First-principles data

Task: estimate the r²SCAN result for Pd substituting for V in zircon-type ScVO4 (I41/amd) (1 in 8).
Answer: lattice constant a 6.784 Å, lattice constant c 6.169 Å, mean distance from the doped site to its 4 nearest neighbours 1.861 Å and change in volume per atom 0.955 %

Task: estimate the r²SCAN result for rhombohedral La6IrCoPt2 (R3, rhombohedral).
Answer: lattice constant a 7.277 Å and lattice constant c 19.94 Å

In the lab, La2Rh2Ga (Cmce) shows a = 5.925, b = 9.84, c = 7.502 Å (single crystal, 295 K, single-crystal X-ray diffraction, on the paper's own axes).
Task: estimate the r²SCAN result for La2Rh2Ga (Cmce).
Answer: lattice constant a 5.978 Å, lattice constant b 10.25 Å, lattice constant c 7.199 Å, density 8.335 g/cm³, mean distance to the nearest neighbour 2.705 Å and shortest distance between two atoms 2.552 Å

Q: What does r²SCAN give for Se incorporated on the Te sublattice (Se_Te) in hexagonal Zn3S2Te (P63mc, hexagonal) (sublattice concentration 1/6)?
A: The lattice constant a is 3.965 Å, the lattice constant c is 19.48 Å, the mean distance from the doped site to its 4 nearest neighbours is 2.429 Å and the change in volume per atom is -1.403 %.

Task: estimate the r²SCAN result for hexagonal NiCu15 (P-6m2, hexagonal).
Answer: lattice constant a 5.041 Å and lattice constant c 8.273 Å

Q: What does GGA-PBEsol give for Gd incorporated on the Zr sublattice (Gd_Zr) in tetragonal zirconium germanate (I41/a, tetragonal) (sublattice concentration 1/4)?
A: The lattice constant a is 4.909 Å, the lattice constant c is 10.69 Å, the mean distance from the doped site to its 8 nearest neighbours is 2.327 Å and the change in volume per atom is 3.254 %.

Q: What does r²SCAN give for Ga incorporated on the Au sublattice (Ga_Au) (site 2 of 3) in orthorhombic Au5Cu6Zn (Immm, orthorhombic) (sublattice concentration 1/15)?
A: The lattice constant a is 3.908 Å, the lattice constant b is 7.391 Å, the lattice constant c is 11.79 Å, the mean distance from the doped site to its 12 nearest neighbours is 2.694 Å and the change in volume per atom is -0.433 %.

Q: What does r²SCAN give for monoclinic In2Ga2PAs3 (Pm, monoclinic)?
A: The lattice constant a is 5.816 Å, the lattice constant b is 4.112 Å, the lattice constant c is 8.285 Å and the β of the conventional cell is 90.09 °.

Task: estimate the r²SCAN result for N substituting for C (site 2 of 2) in Zr5C3Sn2 (C2/m) (1 in 9).
Answer: lattice constant a 5.833 Å, lattice constant b 3.367 Å, lattice constant c 17.40 Å, mean distance from the doped site to its 6 nearest neighbours 2.326 Å and change in volume per atom -0.626 %

Task: estimate the r²SCAN result for Ag substituting for Zn (site 1 of 2) in La4Zn3Si5 (P-6m2) (1 in 9).
Answer: lattice constant a 4.209 Å, lattice constant c 17.50 Å, mean distance from the doped site to its 3 nearest neighbours 2.500 Å and change in volume per atom 0.592 %

Task: estimate the r²SCAN result for Zn incorporated on the Si sublattice (Zn_Si) in cubic U4Re7Si6 (Im-3m, cubic) (sublattice concentration 1/12).
Answer: lattice constant a 8.219 Å, mean distance from the doped site to its 5 nearest neighbours 2.650 Å and change in volume per atom 0.146 %

Task: estimate the r²SCAN result for monoclinic V5Au (P2/m, monoclinic).
Answer: lattice constant a 4.411 Å, lattice constant b 3.068 Å, lattice constant c 6.515 Å, density 9.042 g/cm³, mean distance to the nearest neighbour 2.497 Å and mean distance from Au to its 14 nearest neighbours 2.829 Å